Simulation summary

Pb2Zn4Se4TeS (Cm), at the lattice parameters of Zn4Hg2Se4TeS / r²SCAN (remark: without LO-TO splitting) / maximum zone-center phonon frequency (no LO-TO splitting): 272 cm^-1
AlTlPAs (R3m) / PBEsol (remark: without LO-TO splitting) / maximum zone-center phonon frequency (no LO-TO splitting): 423 cm^-1
NiRbSe2 (I-4m2) / PET-OMat-S (machine-learned potential) (remark: without LO-TO splitting) / maximum zone-center phonon frequency (no LO-TO splitting): 268 cm^-1
Ta4Nb3 (R-3m) / PET-OMAD-S (machine-learned potential) (remark: without LO-TO splitting) / maximum zone-center phonon frequency (no LO-TO splitting): 183 cm^-1
Ag2AsS3 (Imm2) / LDA (remark: without LO-TO splitting) / maximum zone-center phonon frequency (no LO-TO splitting): 363 cm^-1
Sc3WO (Pm-3m) / LDA (remark: without LO-TO splitting) / maximum zone-center phonon frequency (no LO-TO splitting): 491 cm^-1
Cu3Ba2Se5 (Cmmm) / MACE-MPA-0 (machine-learned potential) (remark: without LO-TO splitting) / maximum zone-center phonon frequency (no LO-TO splitting): 248 cm^-1
NbHfSc2Ge2 (P-4m2) / r²SCAN (remark: without LO-TO splitting) / maximum zone-center phonon frequency (no LO-TO splitting): 251 cm^-1
Ga2Al2PBi3 (R3m) / PET-MAD-S 1.6 (machine-learned potential) (remark: without LO-TO splitting) / maximum zone-center phonon frequency (no LO-TO splitting): 409 cm^-1
Na2PbSnCl6 (R3) / PBEsol (remark: without LO-TO splitting) / maximum zone-center phonon frequency (no LO-TO splitting): 226 cm^-1
SnB2TiS6 (R-3), +0.5% isotropic strain within the (0001) plane / PBEsol (remark: without LO-TO splitting) / maximum zone-center phonon frequency (no LO-TO splitting): 809 cm^-1
Ta2LiNaS4 (P-3m1), -0.5% isotropic strain within the (0001) plane / LDA+SOC (remark: without LO-TO splitting) / maximum zone-center phonon frequency (no LO-TO splitting): 440 cm^-1
MoNb7 (P4/mmm) / HSE06 (remark: without LO-TO splitting) / maximum zone-center phonon frequency (no LO-TO splitting): 226 cm^-1
MgNiCuZn (F-43m), at 7.5 GPa / PBEsol (remark: without LO-TO splitting) / maximum zone-center phonon frequency (no LO-TO splitting): 341 cm^-1
In2AlMg (I-4m2), -3% isotropic strain within the (001) plane / MACE-MPA-0 (machine-learned potential) (remark: without LO-TO splitting) / maximum zone-center phonon frequency (no LO-TO splitting): 198 cm^-1
zinc-blende CdS, +2% isotropic strain within the (111) plane / PBEsol (remark: without LO-TO splitting) / maximum zone-center phonon frequency (no LO-TO splitting): 226 cm^-1 [lab value: CdS (F-43m): highest zone-centre phonon 246 cm⁻¹ (film, 4.1 nm, 100 K, in situ resonant Raman)]
Tl2Pt2AgLa (Cccm) / r²SCAN (remark: without LO-TO splitting) / maximum zone-center phonon frequency (no LO-TO splitting): 186 cm^-1
Zn2Cu4Y (I4/mmm) / LDA (remark: without LO-TO splitting) / maximum zone-center phonon frequency (no LO-TO splitting): 322 cm^-1
AlIn3NP3 (Cm) / r²SCAN (remark: without LO-TO splitting) / maximum zone-center phonon frequency (no LO-TO splitting): 490 cm^-1
Al3SnGd (I4mm), at the lattice parameters of GdGaAl3 / r²SCAN (remark: without LO-TO splitting) / maximum zone-center phonon frequency (no LO-TO splitting): 422 cm^-1
Ru2La2GeSi (P4mm), 2 GPa / r²SCAN (remark: without LO-TO splitting) / maximum zone-center phonon frequency (no LO-TO splitting): 345 cm^-1
In3Al4P3As4 (R3m) / PET-OMAD-S (machine-learned potential) (remark: without LO-TO splitting) / maximum zone-center phonon frequency (no LO-TO splitting): 430 cm^-1
Hg5S4Se (Cm) / SevenNet-0 (machine-learned potential) (remark: without LO-TO splitting) / maximum zone-center phonon frequency (no LO-TO splitting): 262 cm^-1
SnLa3O (Pm-3m), +1.6% isotropic strain within the (001) plane / LDA (remark: without LO-TO splitting) / maximum zone-center phonon frequency (no LO-TO splitting): 387 cm^-1
Ga2Sc (P6/mmm) / HSE12s (remark: without LO-TO splitting) / maximum zone-center phonon frequency (no LO-TO splitting): 252 cm^-1
Al4Ag (R-3m) / HSE06 (remark: without LO-TO splitting) / maximum zone-center phonon frequency (no LO-TO splitting): 331 cm^-1
B2 MnNi / PBEsol (remark: without LO-TO splitting) / maximum zone-center phonon frequency (no LO-TO splitting): 260 cm^-1
Rb2NbSeBr3F2 (Fmm2) / HISS (remark: without LO-TO splitting) / maximum zone-center phonon frequency (no LO-TO splitting): 633 cm^-1
MgCdZnSe3 (P3m1) / r²SCAN (remark: without LO-TO splitting) / maximum zone-center phonon frequency (no LO-TO splitting): 303 cm^-1
CuAlCo (I4mm) / PBEsol (remark: without LO-TO splitting) / maximum zone-center phonon frequency (no LO-TO splitting): 329 cm^-1
Al3In3P2Sb4 (P3m1), 3 GPa / PET-OMAD-S (machine-learned potential) (remark: without LO-TO splitting) / maximum zone-center phonon frequency (no LO-TO splitting): 429 cm^-1
Ga4InP3As2 (R3m), +1% uniaxial strain parallel to [11-20] / PBEsol (remark: without LO-TO splitting) / maximum zone-center phonon frequency (no LO-TO splitting): 372 cm^-1